First-principles data

* GaAl2BAs4 (Pmm2): DFT (PBEsol) polycrystalline longitudinal sound velocity 5.732 km s⁻¹, transverse acoustic velocity vT in polycrystalline form 3.282 km s⁻¹, Debye temperature (elastic) 397.5 K
* trigonal ordered Ge₀.₆₂₅Si₀.₃₇₅ (P3m1, trigonal), uniaxial strain ε = -2.4% along [11-20]: DFT (PBEsol) E_strained − E_unstrained 5.646 meV atom⁻¹, uniaxial stress (tension positive) -3.371 GPa
* trigonal Sc₂CaSi₂O₈ (P-3c1, trigonal), -0.8% (0001) biaxial strain: hybrid DFT (HSE06) computed bandgap 6.4 eV
* cubic W₂CoTa (F-43m, cubic), +3% (001) biaxial strain: EAM (force field) (remark: not the ground state) volume per atom 16 A^3/atom
* 2H-tin(IV) sulfide (P-3m1, trigonal), ε = -3% along [11-20], all other strain components zero: PBE+rVV10L E_strained − E_unstrained 8.684 meV atom⁻¹, uniaxial stress (tension positive) -4.046 GPa
* MgCoO2 (R-3m): PET-OMat-S (machine-learned potential) compression modulus 145 GPa
* cubic ordered Zn₀.₂₅Cd₀.₇₅Se (P-43m, cubic): DFT (r2SCAN) volume per atom 27 A^3/atom
* 14H-silicon carbide: WC computed bandgap 1.7 eV [experiment: SiC (hexagonal, P63mc): band gap 3.26 eV]
* monoclinic CdMg₅O₆ (C2/m, monoclinic), +1.5% (001) biaxial strain: HSE06@PBE computed bandgap 4.4 eV
* monoclinic SrC₂N₂Se₂ (C2/c, monoclinic), lattice fixed to that of SrC₂N₂S₂: DFT (r2SCAN) nearest-neighbor distance averaged over all atoms 1.558 Å, average first-shell bond length around the Se site 1.771 Å
* NaLiY2Te4 (Cm): DFT (PBEsol) formation energy per atom -1.3 eV per atom
* orthorhombic zirconium orthosilicate (Pnc2, orthorhombic), lattice fixed to that of ZrTiO₄: WC conduction-band effective mass 1.14 m0
* rutile tungsten dioxide (P4₂/mnm, tetragonal), external pressure of 2.5 GPa: rVV10 mean density of states in a window of roughly ±0.2 eV centred on EF 0.271 states/eV per atom
* K3NbO8 (I-42m): DFT (r2SCAN) (remark: without LO-TO splitting) highest Γ-point phonon frequency 912 cm⁻¹ [experiment: highest zone-centre phonon 840 cm⁻¹ (powder, room-temperature Raman)]
* monoclinic LuYLa₂O₆ (Pm, monoclinic), uniaxial strain ε = -2.4% along [010]: SevenNet-0 (machine-learned potential) volume per atom 15 A^3/atom
* monoclinic MnSb₂Se₄ (C2/m, monoclinic), (001)-layered antiferromagnetic order: rVV10 maximum local spin moment 4.177 μB, energy relative to the FM-initialized state -7.07 meV per Mn atom
* BaPbZr2O6 (Pmm2), -1% uniaxial strain along [010]: DFT (PBEsol) volume per atom 15 A^3/atom
* tetragonal HfTiCN (P4/mmm, tetragonal): LAK mean density of states in a window of roughly ±0.2 eV centred on EF 0.288 states/eV per atom, Fermi-surface average of vF 6.889 10⁵ m/s
* K2NaAlF6 (Fm-3m), +2% biaxial strain in the (111) plane: WC (remark: doubtful) reciprocal of the direction-averaged inverse hole effective mass 3.866 m0
* Pt3TeSe5 (Cm), +1.6% biaxial strain in the (010) plane, other dimensions held: optB88-vdW mean density of states in a window of roughly ±0.2 eV centred on EF 0.263 states/eV per atom
* hexagonal tin(II) sulfide (P6₃mc, hexagonal), lattice fixed to that of PbS: rev-vdW-DF2 (remark: without LO-TO splitting) highest Γ-point phonon frequency 235 cm⁻¹
* orthorhombic CoNiB₂ (Pmn2₁, orthorhombic): WC mean density of states in a window of roughly ±0.2 eV centred on EF 0.469 states/eV per atom
* Ga5P3As2 (R3m): PET-OMat-S (machine-learned potential) softest optical mode frequency at q = 0 (negative if unstable) 46.53 cm⁻¹
* Ta4VCr2N7 (C2/m): MACE-MPA-0 (machine-learned potential) VRH shear modulus G 60.38 GPa, VRH-averaged elastic modulus E 166.6 GPa, Poisson's ratio from the Hill-averaged bulk and shear moduli 0.379, polycrystalline longitudinal sound velocity 5.151 km s⁻¹, transverse acoustic velocity vT in polycrystalline form 2.272 km s⁻¹, Debye temperature (elastic) 355.5 K